Computed values

In the lab, VCl3 (R-3) shows a volume of 22.62 Å³/atom (diffraction).
Task: estimate the r²SCAN+rVV10 result for VCl3 (space group R-3, No. 148).
Answer: cell volume per atom 23.0 Å³ per atom